Experimentally, CsGeI3 (R3m) has a volume of 42.79 Å³/atom (293 K, diffraction). Within r²SCAN, cesium germanium triiodide (space group R3m, No. 160) is found to have a V/N of 44.7 A^3/atom.
MoAlB4 (space group P6/mmm) was studied in r²SCAN, where its V/N equals 8.6 A^3/atom.
TaRuOs (space group Pnma, No. 62) was studied in GGA-PBE, where its V/N equals 15.4 A^3/atom.
Within r²SCAN, Sc₂FeRu₅B₂ (space group P4/mbm, No. 127) is found to have a V/N of 12.9 A^3/atom.
Na₃Au₅Si₂ (space group P-3m1, No. 164) was studied in r²SCAN, where its V/N equals 22.7 A^3/atom.
manganese(III) phosphate (space group C2/c, No. 15) was studied in r2SCAN+U+rVV10, where its V/N equals 10.8 A^3/atom.
CuPt-ordered InAlP₂ was studied in r2SCANh, where its V/N equals 22.9 A^3/atom.
Cd₂Mn₃Te₅ (space group Cm, No. 8) was studied in r2SCAN+rVV10, where its V/N equals 29.1 A^3/atom.